crystal, symmetry, observed, theory, remark, wavenumber shift per unit pressure of the highest-lying mode [cm-1/GPa], −d ln ω_max/d ln V, minimum of −∂ln ωi/∂ln V over modes with ωi ≥ 50 cm-1, bulk modulus [GPa]
B2 AuZn, -, "bulk modulus 131.5 GPa (single crystal, from measured elastic constants)", DFT (r2SCAN), -, 3.4, 3.40, 3.4, 136
A15 Nb3Pt, -, -, DFT (r2SCAN), "In frozen waves, with the same functional and other k-points, the mode nearest to the one at 99 cm⁻¹ lies at 110, so that frequency is doubtful; In frozen waves, with the same functional and other k-points, the mode nearest to the one at 235 cm⁻¹ lies at 248, so that frequency is doubtful", 2.5, 2.09, 1.6, 215
BaFe2Se4, I4/m, -, DFT (r2SCAN), -, 8.2, 0.72, 0.1, 27
Ruddlesden-Popper Sr2SnO4, I4/mmm, "bulk modulus 122 GPa (powder, synchrotron XRD in a diamond anvil cell)", DFT (r2SCAN), -, 12.2, 2.16, 0.14, 126
SnGeVO6, P42nm, -, r2SCAN+U, -, 5.4, 1.59, -4.3, 238
ordered Cs0.5Li0.5Cl, P4/nmm, -, r2SCAN+rVV10, -, 14.4, 0.82, 0.52, 22
NbMnP, Pnma, -, DFT (r2SCAN), -, 3.3, 1.49, 1.28, 181
Ag2CoScF7, Imma, -, r2SCAN+U, -, 7.3, 0.98, -2.0, 74